* Zn$_{2}$ZrGe$_{2}$ (space group Cmcm): r2SCAN shear modulus 52 GPa, Young's modulus 134 GPa
* Sb2O2Se (space group Pnnm): HSE06 formation energy -0.79 eV/atom
* InAs$_{2}$Te (102) surface (space group P4/mmm): r²SCAN+rVV10 (remark: perhaps lowered by a distortion) surface energy 0.20 J/m2
* Ni$_{2}$Li$_{3}$SbO$_{6}$ (space group C2/m): r²SCAN, with the LDA for the positron positron lifetime in the perfect crystal 143 ps
* SnCaSr (space group Pnma), face: (0 1 0): a search for surface states (r²SCAN) theoretical gap at the face 0.52 eV
* ZnHf$_{36}$Si$_{17}$C$_{18}$ (space group P$\bar{6}$m2): r2SCAN bulk modulus 169 GPa
* Ga$_{2}$La$_{2}$Si (space group Cmcm): PBEsol, harmonic lowest optical phonon at Γ (negative if imaginary) by PBEsol 33 cm⁻¹, highest phonon at Γ without the LO shift by PBEsol 315 cm⁻¹, lowest phonon among the waves that double the cell (negative if imaginary) by PBEsol 18 cm⁻¹, most imaginary phonon (negative, or 0 if there is none) by PBEsol 0 cm⁻¹, top of the phonon spectrum by PBEsol 315 cm⁻¹, mean phonon frequency by PBEsol 144 cm⁻¹
* Rh$_{2}$Y$_{6}$C (space group P2$_{1}$/c): r2SCAN formation energy -0.56 eV/atom
* Au$_{2}$OsSc$_{8}$ (space group C2/m): r2SCAN formation energy -0.54 eV/atom
* Zn$_{2}$SnO$_{4}$ (dizinc stannate) (space group Pnma): HSE06 theoretical least direct gap 2.83 eV, theoretical band gap with spin-orbit coupling 2.83 eV
* YCa (0001) surface (space group R$\bar{3}$m): RPBE adsorption energy of H by RPBE -0.75 eV, adsorption energy of O by RPBE -2.90 eV, adsorption energy of H less that of O by RPBE 2.15 eV
* AgY$_{4}$Se$_{3}$ (space group Cmmm), neutral Y vacancy, Y-rich growth conditions: r2SCAN formation energy 1.58 eV
* AlIn$_{3}$As$_{4}$ (space group I$\bar{4}$2m): HSE06 theoretical band gap 1.02 eV
* ZrHfO (space group P2$_{1}$/c): r2SCAN volume 15.6 Å³/atom
* CdIn2SiAs4 (space group I-42m): r²SCAN+rVV10 net magnetic moment 0.00 μB/atom
* HfGe$_{2}$O$_{6}$ (space group P4$_{2}$/mnm): r²SCAN+rVV10 bulk modulus 245 GPa
* Sc$_{2}$GeSe (space group R$\bar{3}$m): r2SCAN volume 20.9 Å³/atom
* (001)-oriented As1 Pd1 Tm2 surface (space group P2_1/m), sites: 2: RPA, on RPBE's structures adsorption energy of CO in the RPA -1.64 eV
* Cu$_{7}$KS$_{4}$ (space group P1): r2SCAN bulk modulus 53 GPa
* Pd4Pt4Ag (space group I4/mmm), (301) surface, slab: large: RPBE adsorption energy of H by RPBE -0.51 eV, adsorption energy of CO by RPBE -1.659 eV, adsorption energy of H less that of CO by RPBE 1.15 eV
* Pd$_{3}$Ni$_{5}$ (space group P4/mmm): r2SCAN mean energy of a set of vacancies 1.21 eV
* spinel magnesium orthogermanate: r2SCAN (remark: with most of the surface rearranged) elongation of the equilibrium shape 1, flatness of the equilibrium shape 1, share of the equilibrium shape on its main form of face 43 %, mean surface energy of the equilibrium shape 1.83 J/m², formation energy of a 5 nm particle -2.432 eV per atom, sphericity of the equilibrium shape 0.958
* Sc$_{3}$YO$_{6}$ (space group P2$_{1}$/m): r²SCAN+rVV10 theoretical band gap 3.16 eV
* MAX-phase GaTa$_{2}$C (10$\bar{1}$0) surface: r2SCAN work function 3.96 eV
* InCd$_{3}$AgS$_{5}$ (space group P1): HSE06 theoretical band gap 1.84 eV
* farringtonite tribasic magnesium phosphate (space group P2$_{1}$/c): HSE06 volume 12.3 Å³/atom; vs experiment: volume 12.18 Å³/atom (diffraction)
* MnNi6Al (space group P4/mmm): r2SCAN formation energy -0.30 eV/atom
* lithium niobite (LiNbO$_{2}$): evGW0 from r²SCAN least direct gap by evGW0 2.61 eV
* TlF (thallous fluoride) (space group Pbcm): r²SCAN+rVV10 net magnetic moment 0.00 μB/atom
* InY$_{3}$ (10$\bar{1}$2) surface (space group P6$_{3}$/mmc): PBEsol work function 3.22 eV
* Hf5ZrC6 (space group C2/m), neutral C vacancy: r2SCAN change of the net moment by a vacancy 0.00 μB
* In$_{7}$Pd$_{3}$ (space group Im$\bar{3}$m): r2SCAN formation energy -0.46 eV/atom; vs experiment: formation enthalpy -0.446 eV per atom (at 300 K, by direct drop calorimetry)